Formula	Symmetry	Case	Method	Volume [Å³ per atom]	experiment
Ga3Zn5La2	P-4m2	-	SOGGA	19	-
cesium hexafluorobromate	R-3m	-	PBEsol	19	CsBrF6 (R-3): volume = 17.48 Å³/atom (diffraction)
Mn6CoFe5	Immm	-	r²SCAN	13	-
PtV3	Pm-3m	-	r²SCAN	14	volume = 15.04 Å³/atom (diffraction)
Pb2IrCa	Cmcm	biaxially strained by +1% in the (001) plane	PBEsol	24	-
YCuO3	R-3c	-	SevenNet-l3i5 (machine-learned potential)	11	-
Pd4TiGe3	I4/mmm	-	PBEsol	15	-
Al5AgNi2Co2	P2/m	-	PBEsol	12	-